InAl3P4 [P-43m] by HSE06 => theoretical energy band gap 2.43 eV
NaBaAs [F4̄3m] by PBEsol+D3(BJ) => heat of formation -0.82 eV/atom
LuAg2Al [Fm-3m] by r2SCAN => DOS within ~0.2 eV of EF 0.329 states/eV per atom, ⟨vF⟩ 7.463 10⁵ m/s, ħω_p (directional average) 5.271 eV, direction-averaged ρλ 13.96 10⁻¹⁶ Ω m²
Fe₂Pd₇ [Fmmm] by PBEsol => magnetic moment per atom 0.95 Bohr magnetons per atom
Hf₄PdHg [P4/mmm] by BLYP => compression modulus 108 GPa
Na₂LiInI₄ [I4/mmm] by WC => compression modulus 19 GPa
HfPdNi [I4mm] by optPBE-vdW => heat of formation -0.62 eV/atom
zinc-blende mercury telluride, at 4 GPa by r2SCAN-L => V/N 33.4 Å^3/atom [lab value: HgTe (F-43m) at ambient pressure: volume 34.01 Å³/atom (diffraction)]
ZrTeS₄ [P2/m] by LDA (remark: doubtful) => conduction-band effective mass 0.27 mₑ
MgCuP [P6₃mc] by PET-OMAD-S (machine-learned potential) (remark: doubtful: it relaxed to a cell whose proportions differ from the given one's by over 8%) => Debye temperature (elastic) 366.7 K
RhO₂F₆ [P1̄], at 8 GPa by HISS => maximum spin magnetic moment on a single atom 1.275 μB
Na₂CdSnS₄ [I4̄] by r2SCAN => static relative permittivity 7.2